Computed values

- CaIr2SiPb [I4mm], on the lattice of CaIr2SiGe: r²SCAN near-Fermi-level density of states (DOS, window half-width ≈ 0.2 eV) 0.247 states/eV per atom
- Sr4Br3Cl5 [No. 6], +3.6% [100]/[010] shear strain: PBEsol (remark: without LO-TO splitting) ω_max(Γ) 202 cm^-1
- Sr8Co3Ru [Pm-3m], on the lattice of Sr8RuIr3: PBEsol average nearest-neighbor distance 3.073 angstrom, ⟨d⟩ from the Co site to its 8 NNs 3.094 angstrom
- K [Im-3m], +1% biaxial strain in the (001) plane: LDA mean atomic volume 59.0 Å³/atom [experiment: unstrained K (Im-3m): volume = 75.62 Å³/atom (diffraction)]
- molybdenum [No. 229], +1.6% biaxial strain parallel to (110), zero out-of-plane strain: vdW-DF-cx near-Fermi-level density of states (DOS, window half-width ≈ 0.2 eV) 0.645 states/eV per atom, average electron speed at the Fermi level 7.642 10⁵ m/s, polarization-averaged intraband plasma energy 8.486 eV, ρ × λ (directional average) 6.126 10⁻¹⁶ Ω m², energy difference ΔE with respect to the unstrained lattice 14.61 meV per atom, mean in-plane stress (negative in compression) 9.430 GPa [experiment: Mo (Im-3m): product of resistivity and mean free path = 7.7 10⁻¹⁶ Ω m² (film, 295 K, by Fuchs' model, Fuchs-Sondheimer fit of resistivity against thickness); unstrained Mo (Im-3m): plasma energy = 7.46 eV (by Drude fit to optical constants)]
- Sn2Ir2Zn [No. 164]: vdW-DF2 mean atomic volume 20.8 Å³/atom
- LiNaSe [No. 216]: r²SCAN orientationally averaged effective hole mass (harmonic average) 0.782 m₀
- Sn5Si7 [No. 156]: PBEsol mean atomic volume 25.6 Å³/atom
- CoNbTi4 [No. 123], +4.5% [001]/[100] shear strain: MACE-MPA-0 (machine-learned potential) energy difference ΔE with respect to the unstrained lattice 3.046 meV per atom, shear stress 1.412 GPa
- InAsS [No. 11], uniaxial strain ε = +1.6% along [100]: BEEF-vdW (remark: without LO-TO splitting) ω_max(Γ) 277 cm^-1
- In2ZnGeO6 [No. 146]: r2SCAN+D3(BJ) electron band mass 0.22 m₀
- GaRhCa2N [No. 123]: r2SCAN+SOC near-Fermi-level density of states (DOS, window half-width ≈ 0.2 eV) 0.506 states/eV per atom